Computed values

We ran optB86b-vdW on K2Zn(CN)4 [Fd-3m] and found that its formation energy is -0.2 eV/atom. Experiment gives it a formation enthalpy of -100 kJ/mol (298 K).

We ran revPBE on K2Hg(CN)4 [Fd-3m] and found that its formation energy is 0.0 eV/atom. Experiment gives it a formation enthalpy of -32.2 kJ/mol.

We ran BEEF-vdW on triclinic WOF₄ [#2] and found that its formation energy is -2.7 eV/atom. Experiment gives WOF4 (C2/m) a formation enthalpy of -1407 kJ/mol (298 K).

We ran HSEsol on monoclinic RbAuI₃ [#12] and found that its formation energy is -0.7 eV/atom.

When orthorhombic Os₂Si₃ [#60] is calculated with MACE-MPA-0 (a learned potential that was trained on PBE), at its own relaxed structure and not DFT's, the formation energy is -0.4 eV/atom. As measured, Os2Si3 (Pbcn) has a formation enthalpy of -49.5 kcal/mol (298 K).

When cubic PtCu₃ [#221] is calculated with BEEF-vdW, the formation energy is -0.1 eV/atom. Experimentally, PtCu3 (Pm-3m) has a formation enthalpy of -43.2 kJ/mol, or -0.112 eV per atom.

When β-HfB₂O₅ is calculated with LAK, the formation energy is -3.0 eV/atom.

When CaB4O7 [P21/c] is calculated with HSE06, the formation energy is -2.7 eV/atom. Experimentally, it has a formation enthalpy of -798.8 kcal/mol (single crystal, 298 K).

We ran PBEsol on inverse spinel CuFe₂O₄ [#74] and found that its formation energy is -1.1 eV/atom. As measured, CuFe2O4 (phase not stated) has a formation enthalpy of -230.69 kcal/mol, or -1.4291 eV/atom (single crystal, 298 K).

We ran PBE+D3 on monoclinic KInSe₂ [#15] (remark: it relaxed far from the starting structure) and found that its formation energy is -0.9 eV/atom.

We ran LDA on Th3P4-type La₃Te₄ and found that its formation energy is -1.6 eV/atom.

When Na2B8O13 [P21/c] is calculated with PET-OMATPES (a learned potential that was trained on r²SCAN), at its own relaxed structure and not DFT's, the formation energy is -2.6 eV/atom. In the lab, it shows a formation enthalpy of -1413.2 kcal/mol (298 K).